Calculations on monoclinic Au6Sn2Bi (C2/c) with DFT (PBEsol) yield a lowest zone-center optical phonon frequency (negative if imaginary) of 14.36 cm⁻¹.

Calculations on the (100) face of tetragonal YBiSe (P4/nmm) (8.4 Å film) with hybrid DFT (HSE06) yield a conduction band minimum below the vacuum level of 3.91 eV.

With MACE-MPA-0 (machine-learned potential), we obtain for HfTiSe4 (Imma) a B0 of 32 GPa.

Calculations on the (0001) face of rhombohedral Ag8Cu (R-3) (13.8 Å film) with HISS yield a calculated VBM–CBM gap of 0.00 eV.

Calculations on orthorhombic Cs2PtP2 (Cmcm) with DFT (r2SCAN) yield an a of 6.862 Å, a cell length b of 14.85 Å and a unit cell dimension c of 6.348 Å.

With hybrid DFT (HSE06), we obtain for substitutional Ge on the Al site in hexagonal Nb4AlC2P (P-6m2) (1 in 4) an energy of substitution of 0.08 eV.

Calculations on the (100) surface of LaFe2AlO6 (Imm2) (8.4 Å film) with hybrid DFT (HSE06) yield a surface energy per unit area of 1.14 J m-2.

With DFT (PBEsol), we obtain for orthorhombic MoRu2Co (Pmm2) a cell volume per atom of 13.0 Å^3/atom.

Calculations on orthorhombic Ca2GeTe3 (Immm) with MACE-MPA-0 (machine-learned potential) yield a Voigt–Reuss–Hill shear modulus of 25.71 GPa, a modulus of elasticity (Hill average) of 63.99 GPa, a Voigt-Reuss-Hill Poisson ratio ν_VRH of 0.244, a polycrystalline longitudinal sound velocity of 3.997 km s⁻¹, a transverse acoustic velocity vT in polycrystalline form of 2.325 km s⁻¹ and a Debye temperature from elastic constants of 244.0 K.

With DFT (PBEsol), we obtain for monoclinic SrPt4P6 (C2/c) (remark: doubtful) a direction-averaged hole mass mh (harmonic mean) of 0.738 m_e.

Calculations on WMoS3Te (Pm) with r2SCAN+rVV10 yield an electron band mass of 0.63 m_e.

With PET-OMat-S (machine-learned potential), we obtain for the (11-20) face of hexagonal Si3C (P-6m2) (5.1 Å film) a surface energy per unit area of 0.78 J m-2.

Calculations on In2Si2O7 (Fd-3m) with DFT (r2SCAN) yield an a of 9.432 Å. In the lab, it shows a = 9.413 Å (powder, X-ray diffraction).

Calculations on a neutral In vacancy (site 2 of 2) in InGaAlSb3 (Pm) (48-atom cell, from the pure elements) with DFT (r2SCAN) (remark: doubtful) yield a formation energy of 2.17 eV.

With hybrid DFT (HSE06), we obtain for orthorhombic Cd6SSe2Te3 (Pmm2) a calculated widest band gap in the vicinity of the Fermi level of 1.307 eV and a calculated energy gap between occupied and unoccupied states of 1.307 eV.

Calculations on a neutral Ag vacancy in Sc3Rh2Ag (P4/mmm) (24-atom cell) with BLYP yield a near-Fermi-level density of states (DOS, window half-width ≈ 0.4 eV) of 0.738 states/eV per atom.

Calculations on a neutral Si monovacancy in tetragonal MgMnSi (P4/nmm) (24-atom cell, from the pure elements) with DFT (PBEsol) yield a formation energy of 2.84 eV.

With GFN1-xTB (tight binding), we obtain for orthorhombic TaW3S2Se6 (Pmm2) a near-Fermi-level density of states (DOS, window half-width ≈ 0.4 eV) of 0.408 states/eV per atom.

With DFT (PBEsol), we obtain for a neutral native C interstitial in tetragonal Ti8GaC4 (I4/m) (26-atom cell) a near-Fermi-level density of states (DOS, window half-width ≈ 0.4 eV) of 0.546 states/eV per atom.

With DFT (PBEsol), we obtain for substitutional Ag on the Fe site in B2 FeSi (3.7% Ag) (remark: doubtful) a near-Fermi-level density of states (DOS, window half-width ≈ 0.4 eV) of 0.578 states/eV per atom.

Calculations on the (110) face of tetragonal ZrCd (P4/nmm) (8.7 Å film) with hybrid DFT (HSE06) yield an E_vac − EF of 3.62 eV.

With DFT (PBEsol), we obtain for the (100) face of tetragonal YbAg2Si2 (I4/mmm) (8.3 Å film) (remark: doubtful) a near-Fermi-level density of states (DOS, window half-width ≈ 0.2 eV) of 1.317 states/eV per atom.

Calculations on the (101) face of tetragonal VMoRu (P4/nmm) (11.5 Å film) with DFT (r2SCAN) yield an E_vac − EF of 3.96 eV.

Calculations on Cd substituting for Sb (site 3 of 3) in Mo2Sb3 (C2/m) (1 in 18) with HSEsol (remark: doubtful: the average over energy may be far from the value at the Fermi level itself, and can even change the other way) yield a near-Fermi-level density of states (DOS, window half-width ≈ 0.4 eV) of 0.324 states/eV per atom.

With PET-OMat-S (machine-learned potential), we obtain for tetragonal CoNi2 (I4_1/amd) a cell volume per atom of 10.8 Å^3/atom.

With hybrid DFT (HSE06), we obtain for rhombohedral InGa7P8 (R3m) an a of 3.901 Å and a unit cell dimension c of 76.63 Å.

With rVV10, we obtain for a nanosheet of rhombohedral GaGeSe (R-3m) (2 layers) a conduction band minimum below the vacuum level of 5.04 eV.

Calculations on a neutral H vacancy (site 2 of 2) in LiH3O2 (C2/m) (48-atom cell) with HSE06+D3 yield a mean outward relaxation of the nearest neighbours around the defect of -0.094 Å and a largest atomic shift in the host crystal of 0.439 Å.

Calculations on substitutional B on the C site (site 3 of 3) in orthorhombic Si6C5Ge (C222) (1 in 20) with DFT (LDA) (remark: doubtful: it includes the strain energy of another functional's geometry) yield an energy of substitution of 0.55 eV.

With r2SCAN+D3(BJ), we obtain for the (001) surface of SrLa2SnO6 (P21/c) (12.0 Å film) a surface energy per unit area of 1.02 J m-2.

With r2SCAN+D3(BJ)-ATM, we obtain for the (11-20) face of trigonal CsRbZn2P2 (P-3m1) (4.1 Å film) a conduction band minimum below the vacuum level of 1.28 eV.

With r2SCAN+rVV10, we obtain for substitutional Se on the Te site (site 2 of 4) in trigonal W3VS4Te4 (P3m1) (1 in 16) an energy of substitution of -1.01 eV.